Calculated properties

When an atomically thin sheet of HfO2 (hafnia) (+2.4% in-plane biaxial strain) is calculated with GGA-PBEsol, the CBM depth below vacuum is 3.01 eV. When trigonal MoSe3TeZr (space group P3m1) is calculated with r2SCAN+rVV10, the E_f is -0.84 eV/atom. When CoPt2Ni (space group Cmmm) is calculated with PET-OMat-S (machine-learned potential), the wavenumber of the lowest-lying optical phonon at the Brillouin zone centre (negative if imaginary) is 43.00 cm^-1. We ran rev-vdW-DF2 on trigonal Se2Te2VW (space group P3m1) and found that its magnetic moment per atom is 0.14 μB/atom. Experimentally, TaNO (P21/c) has a smallest direct gap of 2.67 eV (powder, optical). We ran SCAN on β-TaNO (space group P21/c) and found that its computed minimum vertical band gap is 2.493 eV. When trigonal Ga4SSe3 (space group P3m1) is calculated with DFT-LDA, the computed electronic band gap is 0.69 eV. We ran SCAN on β-silicon nitride (initial structure: P63) (remark: doubtful: it includes the strain energy of another functional's geometry) and found that its relative total energy (P63/m phase taken as zero) is 0.08 meV atom⁻¹. As measured, AlN (P63mc) has a band gap of 6.0 eV (hexagonal). We ran RPBE on wurtzite aluminum nitride (space group P63mc) and found that its computed electronic band gap is 4.15 eV.